Cu2Fe(CN)4 (C2/m)
functional: r2SCAN
volume per atom: 14.8 A^3/atom

LiFeF4 (Cmmm)
functional: PBE0
theoretical E_gap: 5.59 eV

wurtz-stannite CdLi2GeO4
functional: r2SCAN
volume per atom: 11.6 A^3/atom
experiment: volume 11.65 Å³/atom (diffraction)

OsUNaO6 (P21)
functional: r2SCAN+U
volume per atom: 13.5 A^3/atom

AuMgCsS2 (Cmme)
functional: HSE06
theoretical E_gap: 3.04 eV

In3Au2CuLu3 (P-62m)
functional: r2SCAN
formation energy: -0.72 eV atom⁻¹

UCs2OCl4 (P4/mmm)
functional: r2SCAN
magnetization M: 0.00 Bohr magnetons per atom

potassium tetrafluoroiodate (I4/mcm)
functional: r2SCAN
formation energy: -2.04 eV atom⁻¹